First-principles data

AlB7P8 (Pmm2) by GFN1-xTB (tight binding) => average volume per atom 16.8 Å^3/atom
SnGeSe4 (P-3m1) by PBE+D3 => average volume per atom 24.6 Å^3/atom
indium gallium aluminum nitride (InGa2Al3N6) (P3m1) by MACE-MPA-0 (machine-learned potential) => average volume per atom 11.8 Å^3/atom
tungsten molybdenum oxide (WMoO6) (P4/mmm), under 15 GPa by PBE => average volume per atom 13.3 Å^3/atom
PI3 (R-3), -1% [1-100] uniaxial strain by r2SCAN+D3(BJ) => average volume per atom 39.4 Å^3/atom
AlBN2 (Cm) by LDA => average volume per atom 8.8 Å^3/atom
intermetallic NbZn2 (Fd-3m) by PBEsol => average volume per atom 14.4 Å^3/atom [experimental value: NbZn2 (P63/mmc): volume = 15.02 Å³/atom (diffraction)]
Sr3ZrTi2O9 (P4/mmm) by SevenNet-l3i5 (machine-learned potential) => average volume per atom 13.2 Å^3/atom
rock-salt InAs by PBE => average volume per atom 23.7 Å^3/atom [experimental value: InAs (F-43m): volume = 27.79 Å³/atom (diffraction)]
cobalt iridium silicide (CoIr3Si4) (Pm) by MACE-MPA-0 (machine-learned potential) => average volume per atom 13.8 Å^3/atom
ScGaP2O8 (P-4), +2% biaxial strain in the (001) plane by PET-OMAD-S (machine-learned potential) => average volume per atom 17.7 Å^3/atom
Na4SSe (P4/mmm) by PET-MAD-S 1.6 (machine-learned potential) => average volume per atom 24.4 Å^3/atom
rhenium tungsten molybdenum oxide (ReWMo2O12) (Imm2) by PET-MAD-S 1.6 (machine-learned potential) => average volume per atom 13.9 Å^3/atom
Sn6SSe3Te2 (Pm) by PBEsol => average volume per atom 27.4 Å^3/atom
Ba2ZrSnO6 (Fm-3m), +1.5% uniaxial strain along [111] by rigid-ion Morse (force field) => average volume per atom 14.5 Å^3/atom
hafnium tantalum niobium carbide (HfTa2NbC4) (I4/mmm), (110) in-plane biaxial strain of +1.5% by PET-MAD-S 1.6 (machine-learned potential) => average volume per atom 11.6 Å^3/atom
niobium tungsten molybdenum silicide (NbW2MoSi8) (Cmmm), (100) in-plane biaxial strain of -3% by PBEsol => average volume per atom 12.9 Å^3/atom
indium gold sulfide (InAuS3) (C2/c), (100) in-plane biaxial strain of -1.2% by PET-OMAD-S (machine-learned potential) => average volume per atom 21.0 Å^3/atom
ZrOSe (F-43m) by PBEsol => average volume per atom 17.4 Å^3/atom
zirconium titanium nitride (ZrTi7N8) (P2/m) by PBEsol => average volume per atom 9.6 Å^3/atom
orthorhombic SiSe2 (Ibam) by r2SCAN+rVV10 => average volume per atom 27.9 Å^3/atom [experimental value: volume = 28.28 Å³/atom (diffraction)]
magnesium antimonide (Mg3Sb2) (Pn-3m) by PBEsol => average volume per atom 28.6 Å^3/atom [experimental value: Mg3Sb2 (P-3m1): volume = 26.18 Å³/atom (diffraction)]
chromium iron oxide (CrFeO3) (R32) by PBE => average volume per atom 10.0 Å^3/atom
InGa2P2As (P3m1) by GFN1-xTB (tight binding) => average volume per atom 23.8 Å^3/atom